Calculated properties

Compound	Symmetry	System	expt.	Method	Remark	Highest-frequency Γ mode without LO–TO splitting [cm^-1]
ZnSiN2	P3m1	-	-	PET-MAD-S 1.6 (machine-learned potential)	without LO-TO splitting	1020
SrHfO₃	Pm-3m	at 20 GPa	-	PBEsol	without LO-TO splitting	734
GeSb₂Se₂Te₂	-	2D slab, -1.5% uniaxial strain along a shortest lattice vector	-	rVV10	without LO-TO splitting	189
TeSe₃	P4/mmm	-0.8% uniaxial strain along [001]	-	LDA	without LO-TO splitting	172
Ag₂InSb	P4/mmm	-	-	PET-OMat-S (machine-learned potential)	without LO-TO splitting	113
B1 PbTe	-	+2% biaxial strain in the (001) plane, other dimensions held	unstrained PbTe (rocksalt, Fm-3m): highest zone-centre phonon = 31.46 cm⁻¹ (296 K, inelastic neutron scattering)	PBEsol	without LO-TO splitting	44
ScCuSTe	Pmm2	-1% uniaxial strain along [001]	-	PBEsol	without LO-TO splitting	397
MgZnW₂O₈	P2	+3% biaxial strain in the (001) plane	-	PBE	without LO-TO splitting	861
HfTi₄N₅	R-3m	-	-	GFN1-xTB (tight binding)	without LO-TO splitting	473
LaB6	Pm-3m	-	highest zone-centre phonon = 1262 cm⁻¹ (single crystal, A1g mode, highest of the Raman-active modes, Raman scattering)	PBE	without LO-TO splitting	1249
delta-TaN	-	-	-	PBE	without LO-TO splitting	389
cubic SrTiO3	Pm-3m	+0.8% biaxial strain in the (001) plane	unstrained SrTiO3 (cubic perovskite, Pm-3m): highest zone-centre phonon = 546.1 cm⁻¹ (single crystal, 300 K, FTIR reflectivity)	PBE	without LO-TO splitting	509
CuSnO₃	R-3	-	-	SevenNet-0 (machine-learned potential)	without LO-TO splitting	524
zinc-blende CdTe	-	-	highest zone-centre phonon = 141 cm⁻¹ (Raman scattering)	PBEsol	without LO-TO splitting	143
Mo₂Se₃Te	P3m1	-2% biaxial strain in the (0001) plane	-	PBE+D3(BJ)	without LO-TO splitting	348
ScInN2	P4/mmm	-	-	PBEsol	without LO-TO splitting	510
hexagonal diamond Sn	P63/mmc	-	Sn (β-Sn, I41/amd): highest zone-centre phonon = 132.5 cm⁻¹ (Γ5 mode, neutron scattering)	GFN1-xTB (tight binding)	without LO-TO splitting	224
Mg₄SSe₂Te	Amm2	-	-	PET-OMAD-S (machine-learned potential)	without LO-TO splitting	310
Sb2Se2Te	R-3m	+3% biaxial strain in the (0001) plane, other dimensions held	-	PBE+D3	without LO-TO splitting	175
BN	P-6m2	+3% uniaxial strain along [11-20]	unstrained BN (hexagonal, AA' stacking, P63/mmc): highest zone-centre phonon = 1366 cm⁻¹ (Raman spectroscopy)	rev-vdW-DF2	without LO-TO splitting	1307
LiInAuSn	F-43m	-	-	PET-OMat-S (machine-learned potential)	without LO-TO splitting	209
beta-Si₃N₄	-	-	highest zone-centre phonon = 1045 cm⁻¹ (beta, ceramic, 300 K, micro-Raman)	PBEsol	without LO-TO splitting	1043
InGa₂N₃	I-4m2	+2% uniaxial strain along [001]	-	PET-OMat-S (machine-learned potential)	without LO-TO splitting	619
Ti₂WMoSi₄	Pmm2	-	-	MACE-MPA-0 (machine-learned potential)	doubtful: it relaxed to a cell whose proportions differ from the given one's by over 8%; without LO-TO splitting	340
NbTa₂	P-3m1	-	-	PBEsol	without LO-TO splitting	171
hcp Ru	-	-0.8% biaxial strain in the (10-10) plane	-	EAM (force field)	without LO-TO splitting	306
Heusler MnRh2Ge	Fm-3m	-	-	SevenNet-0 (machine-learned potential)	without LO-TO splitting	215
BSb	F-43m	-	-	PBE	without LO-TO splitting	586
cubic LaAlO3	Pm-3m	-4.5% uniaxial strain along [111], other dimensions held	-	LDA	without LO-TO splitting	775
KIn₂Ga	F-43m	-	-	WC	without LO-TO splitting	169
rock-salt TiN	-	-	-	r²SCAN	without LO-TO splitting	526
Sr2PdTeO6	I4/m	-	-	PET-OMat-S (machine-learned potential)	without LO-TO splitting	627